DFT results

orthorhombic WMo3S8 (Imm2, #44), (010) biaxial strain, ε = +1.6% by GFN1-xTB (tight binding) (remark: doubtful: it relaxed to a cell whose proportions differ from the given one's by over 8%) -> average volume per atom 18.1 Å^3/atom
NbMoS3Se (P3m1) by PBE+D3(BJ) -> average volume per atom 18.5 Å^3/atom
tetragonal Ba3Fe2O5S (P4/mmm, #123) by GGA-PBEsol -> average volume per atom 16.1 Å^3/atom
tetragonal TBCCO-2201 by PET-MAD-S 1.6 (machine-learned potential) -> average volume per atom 15.9 Å^3/atom; vs experimental value: Tl2Ba2CuO6 (Cmce): volume = 15.87 Å³/atom (diffraction)
trigonal BAl2As3 (P3m1, #156) by PET-MAD-S 1.6 (machine-learned potential) -> average volume per atom 19.9 Å^3/atom
cubic Li2IrZn (F-43m, #216) by GGA-PBEsol -> average volume per atom 13.1 Å^3/atom
rhombohedral In5As2Sb3 (R3m, #160), 1 GPa by GGA-PBE -> average volume per atom 33.0 Å^3/atom
hexagonal Ti3Ir3GeSi2 (P-6, #174), (0001) biaxial strain, ε = -1% by GGA-PBEsol -> average volume per atom 14.3 Å^3/atom
tetragonal YAlN2 (P4/mmm, #123) by PET-MAD-S 1.6 (machine-learned potential) -> average volume per atom 12.1 Å^3/atom
monoclinic GeSiO4 (C2, #5), 12 GPa by rigid-ion Morse (force field) -> average volume per atom 12.4 Å^3/atom
Ag (metallic silver) by GGA-PBE -> average volume per atom 17.8 Å^3/atom; vs experimental value: volume = 17.06 Å³/atom (diffraction)
monoclinic In5P3Sb2 (Cm, #8), (001) biaxial strain, ε = +1.2% by MACE-MPA-0 (machine-learned potential) -> average volume per atom 30.3 Å^3/atom
hexagonal ZnS (zinc monosulfide) (P63mc, #186), relaxed from P63mc polymorph 1 by Stillinger-Weber (force field) -> average volume per atom 19.7 Å^3/atom; vs experimental value: ZnS (8-layer polytype, P63mc): volume = 19.71 Å³/atom (diffraction)
tetragonal Ca2CoAg (P4/mmm, #123), (001) biaxial strain, ε = -2% by MACE-MPA-0 (machine-learned potential) -> average volume per atom 22.5 Å^3/atom
hexagonal RhTe (rhodium monotelluride) (P63mc, #186) by GGA-PBE -> average volume per atom 24.5 Å^3/atom; vs experimental value: RhTe (P63/mmc): volume = 19.51 Å³/atom (diffraction)
orthorhombic Ag5CuGaSn (Pmm2, #25), 7.5 GPa by GGA-PBE -> average volume per atom 16.5 Å^3/atom